Computed values

| formula | space group | system | theory | result | experimental value |
|---|---|---|---|---|---|
| rock-salt ScS | Fm$\bar{3}$m | - | PBEsol | modulus of rigidity 58 GPa; Young's modulus 149 GPa | - |
| LaHf$_3$N$_4$(01$\bar{1}$8) | R$\bar{3}$m | - | r²SCAN | surface formation energy 1.41 J/m^2 | - |
| defect chalcopyrite MnGa$_2$Se$_4$ | - | - | HSE06 | computed smallest valence-to-conduction band separation at the same k-point 2.69 eV; computed band gap with SOC 2.64 eV; density 4.73 g cm⁻³; decomposition energy ΔE$_d$ (compound minus competing phases) -18 meV per atom | optical gap 2.5 eV (at 298 K, from a Tauc plot of absorption, on a single crystal), band gap 2.67 eV (defective chalcopyrite, single crystal, 0 K, temperature-dependent optical absorption) |
| NbRhSn | F-43m | - | r²SCAN | V/N 19.5 Å3/atom | volume 19.21 Å³/atom (diffraction) |
| Y3Cu | Pnma | (101) surface | r²SCAN | surface formation energy 1.16 J/m^2 | - |
| K$_6$Si$_2$OS$_6$(011) | P2$_1$/c | - | r²SCAN | surface formation energy 0.30 J/m^2 | - |
| ordered Cd$_{0.75}$Zn$_{0.25}$Te | I$\bar{4}$2m | - | DD-RSH-CAM with spin-orbit coupling | computed DD-RSH-CAM minimum direct gap minus fundamental gap 0.00 eV | - |
| Ag$_2$S$_3$ | C2/c | - | HSE06 | computed bandgap energy 2.20 eV | - |